DFT results

CsNaO4Os (space group I-4, #82) by r2SCAN+D3(BJ) → cell volume per atom 22.8 Å³/atom
O4SrW (space group Cmc2_1, #36) by DFT-PBEsol → cell volume per atom 13.4 Å³/atom
ScZn2Ga (space group P4/mmm) by DFT-PBEsol → cell volume per atom 16.1 Å³/atom
HfNb3 (space group Fm-3m, #225) by DFT-r2SCAN → cell volume per atom 18.9 Å³/atom
GeO4Zr (space group I4_1/a, #88), -0.75% (001) biaxial strain by DFT-PBEsol → cell volume per atom 10.3 Å³/atom; vs measured: unstrained GeO4Zr (I41/a): volume = 10.41 Å³/atom (diffraction)
Ag3Mo (space group Pmmm, #47) by DFT-HSE06 → cell volume per atom 17.0 Å³/atom
AgS4ScZr (space group Imma, #74) by DFT-r2SCAN → cell volume per atom 22.1 Å³/atom
B3O6P (space group C2, #5) by DFT-PBEsol → cell volume per atom 10.4 Å³/atom
S3Sn2Tl2 (space group C2/m, #12) by PET-MAD-S 1.6 (machine-learned potential) → cell volume per atom 27.4 Å³/atom
Br3Cl3Rb2Te (space group Cm, #8) by DFT-PBEsol → cell volume per atom 32.3 Å³/atom
AuTi3 (space group Cmcm, #63) by PET-OMAD-S (machine-learned potential) → cell volume per atom 16.4 Å³/atom; vs measured: AuTi3 (Pm-3m): volume = 17.83 Å³/atom (diffraction)
InZrAg (space group P63/mmc) by LAK → cell volume per atom 21.9 Å³/atom